Calculated properties

Crystal; Symmetry; System; Theory; Remark; Result; measured
Ru₂LaScO₆; C2/m, #12; -; DFT (r2SCAN); -; average nearest-neighbor distance at the 6-coordinate La site 2.567 Å; -
Sb₂O₃; Cmcm, #63; -; HSE06@PBE; -; calculated min. direct gap 2.415 eV; Sb2O3 (Pccn): optical gap 3.32 eV (taking the transition as direct, at an unstated temperature, by diffuse reflectance, on a powder)
SiS; Cmc2₁, #36; +2.25% uniaxial strain along [100], other dimensions held; rVV10; doubtful: the gap is so narrow that the bands may be crossed or inverted; calculated energy band gap 0.1 eV; -
K2S3; Cmc21; +0.8% uniaxial strain along [100]; HSE12; -; calculated min. direct gap 2.834 eV; -
rock salt SnS; Fm3̄m, #225; at 1.5 GPa; LC-ωPBE; -; cell volume per atom 23 A^3/atom; SnS (Fm-3m) at ambient pressure: volume 24.39 Å³/atom (diffraction)
ordered Ta₀.₅Nb₀.₅; Pmm2, #25; -; hybrid DFT (HSE06); -; cell volume per atom 18 A^3/atom; -
Hg₃Sn₃Se₅Te; P4mm, #99; -; DFT (PBEsol); -; cell volume per atom 25 A^3/atom; -
C₅H₃IN₂O₂; P1, #1; at 4 GPa; r²SCAN+D3(BJ); -; calculated energy band gap 1.3 eV; -
Al₄Ni₇Y; Pm, #6; -; MACE-MPA-0 (machine-learned potential); without LO-TO splitting; maximum zone-center phonon frequency (no LO-TO splitting) 357 1/cm; -
Ti₂N₂S; Cmc2₁, #36; +2% uniaxial strain along [001], other dimensions held; SevenNet-l3i5 (machine-learned potential); -; "total energy per atom referenced to zero strain 1.517 meV atom⁻¹; uniaxial normal stress (compression negative) 1.339 GPa"; -
Ti6CoPt; I4/mmm; +2% biaxial strain in the (001) plane; MS-PBEl; doubtful: the average over energy may be far from the value at the Fermi level itself, and can even change the other way; D(E) averaged from about 0.2 eV below to about 0.2 eV above EF 1.262 states/eV per atom; -
AlGaSTeSe; P1, #1; P1 order with 43% unlike pairs; hybrid DFT (HSE06); -; cell volume per atom 27 A^3/atom; -
α-NbO₂; -; -0.5% biaxial strain in the (001) plane; MACE-MPA-0 (machine-learned potential); -; lowest zone-centre optic mode frequency (negative when imaginary) 68.10 1/cm; -
GaAg₇; Pmmm, #47; -; PET-OMAD-S (machine-learned potential); without LO-TO splitting; maximum zone-center phonon frequency (no LO-TO splitting) 184 1/cm; -
Fe₂SrBa₃Se₉; P3m1, #156; at 1.5 GPa; WC; not the ground state; "D(E) averaged from about 0.4 eV below to about 0.4 eV above EF 0.741 states/eV per atom; maximum site-projected spin moment 2.801 μ_B"; -
B₆As₅Sb; Cm, #8; on the lattice of B6P5Sb; mTASK; doubtful; conduction-band effective mass 0.26 m_0; -
Co₂O₃; Ia3̄, #206; -; DFT (r2SCAN); -; "density 6.338 g/cm^3; mean nearest-neighbour (NN) spacing 1.855 Å; lattice constant a 8.859 Å; average nearest-neighbor distance at the 6-coordinate Co site 1.910 Å"; Co2O3 (phase not stated): density 5.18 g/cm³ (given as specific gravity)
B19 AuTi; Pmma, #51; -; LDA (VWN); -; total magnetic moment per atom 0.2 μB/atom; -
MgRb₂IBr₃; Immm, #71; at 3 GPa; optB86b-vdW; -; calculated min. direct gap 3.997 eV; -
CdGe₂ZnO₄; Cmmm, #65; -; DFT (PBEsol); -; D(E) averaged from about 0.2 eV below to about 0.2 eV above EF 0.075 states/eV per atom; -
BaMoSe3; P63/mmc; -; DFT (r2SCAN); -; "D(E) averaged from about 0.2 eV below to about 0.2 eV above EF 0.390 states/eV per atom; spin polarisation of the electronic states near the Fermi level 67.17 %; maximum site-projected spin moment 1.404 μ_B"; -
β-Hf; -; -; PBEsol+SOC; -; cell volume per atom 21 A^3/atom; Hf (P63/mmc): volume 22.38 Å³/atom (diffraction)
In₄Mn₈TiTa₃; Pm3̄m, #221; -; PET-OMat-S (machine-learned potential); -; lowest zone-centre optic mode frequency (negative when imaginary) 84.54 1/cm; -
TaP; P63mc; -; DFT (PBEsol); -; cell volume per atom 19 A^3/atom; -